Calculated properties

Calculations on MgZn2O3 [Imm2] with DFT-LDA yield a lattice constant a of 3.203 angstrom, a b lattice parameter of 9.566 angstrom, a unit-cell parameter c of 4.482 angstrom, a density of 4.912 g cm⁻³ and an avg. NN distance rNN of 1.948 angstrom.
With PBE+D3, we obtain for InBNP [P-6m2] a volume per atom of 18.1 Å^3/atom.
With r2SCAN meta-GGA, we obtain for Ni₂Zn₂SbAs [P4mm] a N(E) within ~0.2 eV of EF of 0.392 states/eV per atom.
Calculations on W₄SeS₇ [R3m] (under biaxial strain of -0.5% in the (0001) plane) with vdW-DF-C09 yield a computed Eg^dir of 1.602 eV.
With r2SCAN meta-GGA, we obtain for CaSrZr2O6 [P4/mmm] a conduction-band effective mass of 0.52 mₑ.
With WC, we obtain for Ti2Co2GeSi [P-6] (+3% uniaxial strain along [0001]) a N(E) within ~0.4 eV of EF of 0.737 states/eV per atom.
Measurements on RbVF3 (Pm-3m) find a = 4.17 Å. With GGA-PBE, we obtain for perovskite RbVF₃ a lattice constant a of 4.228 angstrom, a density of 4.248 g cm⁻³ and an avg. NN distance rNN of 2.289 angstrom.
Calculations on Ba2SnPbO6 [P4/mmm] (P4/mmm order with 33% unlike pairs) with GGA-PBEsol yield a computed band gap Eg of 0.00 eV.
In the lab, TiO2 (rutile, P42/mnm) shows a Poisson's ratio of 0.278 (single crystal, 298 K, Hill average from single-crystal constants, ultrasonic pulse), a longitudinal speed of sound of 9.15 km/s (polycrystal) and a transverse speed of sound of 5400 m/s, or 5.4 km/s (average value). In the lab, TiO2 (tetragonal) shows a Debye temperature of 760 K (single crystal). With GGA-PBE, we obtain for TiO₂ [P3₂21] an elastic modulus C33 of 101.3 GPa, an elastic modulus C44 of 10.70 GPa, a Poisson's ratio νH in the Hill approximation of 0.407, a vL (polycrystal) of 6.537 km s⁻¹, a transverse elastic wave velocity in the polycrystal of 2.594 km s⁻¹ and a θD from elastic constants of 321.9 K.
When SnSe (Fm-3m) is measured, the volume is 27.27 Å³/atom (diffraction). With rev-vdW-DF2, we obtain for NaCl-type SnSe (remark: doubtful) a volume per atom of 27.3 Å^3/atom.
Calculations on RuNi₂Ge [Fm-3m] with GGA-PBE yield a volume per atom of 12.5 Å^3/atom.
With r2SCAN meta-GGA, we obtain for In₂PSb [R3m] (+2% biaxial strain in (0001), no Poisson relaxation) a N(E) within ~0.2 eV of EF of 0.037 states/eV per atom.
Calculations on PtCo3V2Si2 [Pm] with DFT-LDA (remark: doubtful: it includes the strain energy of another functional's geometry) yield a formation energy of -0.39 eV/atom.
Experiment gives TlCl (Pm-3m) a zone-centre TO phonon of 63 cm⁻¹ (infrared reflectivity oscillator fit). With GGA-PBE, we obtain for B1 TlCl (remark: without LO-TO splitting) a highest phonon wavenumber at q = 0 (without LO–TO splitting) of 64 cm⁻¹.
Calculations on HfCoSi4 [Amm2] with PET-OMat-S (machine-learned potential) yield a lowest optical phonon frequency at Γ (imaginary shown as negative) of -46.81 cm⁻¹.
Calculations on Na₆AsPSe₈ [P-4] (+1.5% biaxial strain in (001), no Poisson relaxation) with HSE06@PBE yield a computed band gap Eg of 1.57 eV.
Calculations on Sc₂Al [P6₃/mmc] with AM05 yield a formation energy of -0.35 eV/atom.
With GGA-PBE, we obtain for Sn₂Si₃C₂Ge₃ [R3m] a volume per atom of 20.0 Å^3/atom.
Calculations on TiW2MoSi8 [Cmmm] with PET-OMat-S (machine-learned potential) yield a formation energy of -0.40 eV/atom.
With optB88-vdW, we obtain for hexagonal BN ([11-20]–[1-100] shear strain: +1.5%) a lowest optical phonon frequency at Γ (imaginary shown as negative) of 58.72 cm⁻¹.
When Si3N4 (P63/m) at ambient pressure is measured, the volume is 10.39 Å³/atom (150 K, diffraction). Calculations on beta-Si₃N₄ [P6₃/m] (at a pressure of 7.5 GPa) with DFT-LDA yield a volume per atom of 9.9 Å^3/atom.
Calculations on GaSe [I4/mcm] (uniaxial strain ∥ [110]: +1.2%) with DFT-LDA yield a strain energy per atom of 0.458 meV/atom and a uniaxial tensile stress (negative in compression) of 0.694 GPa.
Calculations on a sheet of NiCl2 (+1.2% biaxial strain in its plane) with GGA-PBE yield an ionization energy of 6.79 eV.
With GGA-PBE, we obtain for Ca₂Hg₂CSe [P-6] a lattice constant a of 7.627 angstrom, a unit-cell parameter c of 8.043 angstrom, a density of 7.036 g cm⁻³ and an avg. NN distance rNN of 2.821 angstrom.